DFT results

formula, symmetry, system, functional, remark, atomic volume [A^3/atom], experiment
SrHfO3, P4/mbm, -, vdW-DF-C09, -, 13.6, -
LiCrSi₂O₆, No. 15, ISPIN = 1, r2SCAN, -, 9.8, "LiCrSi2O6 (C2/c): volume 10.15 Å³/atom (335 K, diffraction)"
marcasite-type FeP2, Pnnm, -, PBE, -, 12.7, -
CdHgZnS₃, No. 44, -, PBEsol, -, 23.0, -
ordered In₀.₅Ga₀.₅Se, No. 156, under uniaxial strain of -1.5% in the [112̄0] direction, PBEsol+D3(BJ), -, 25.1, -
fcc titanium, -, -, GFN1-xTB (tight binding), -, 18.4, Ti (P63/mmc): volume 17.66 Å³/atom (diffraction)
ordered In₀.₅Ga₀.₅P, No. 156, -, PBE, -, 23.6, -
MgCd₂SeTe₂, No. 156, under uniaxial strain of -1.6% in the [11̄00] direction, PET-OMat-S (machine-learned potential), -, 33.0, -
InGaAl₄P₆, No. 156, -, PBEsol, -, 21.2, -
InAlPSb, Pmm2, +0.75% uniaxial strain along [100], PET-OMat-S (machine-learned potential), -, 28.1, -
bismuth nickelate, No. 161, -, SevenNet-l3i5 (machine-learned potential), doubtful: it relaxed to a cell whose proportions differ from the given one's by over 8%, 12.8, -
Co3Tl4In3, Im-3m, -, PBE, -, 22.1, -